Computed values

Formula & Symmetry & experiment & Theory & Result \\
\hline
rocksalt zinc oxide & Fm-3m, #225 & bulk modulus = 194 GPa (powder, 300 K, high-pressure X-ray diffraction) & rigid-ion Morse (force field) & bulk elastic modulus 191 GPa \\
tetragonal hafnium diantimonide (HfSb$_2$) & P4/nmm, #129 & - & PBEsol & formation enthalpy -0.40 eV per atom \\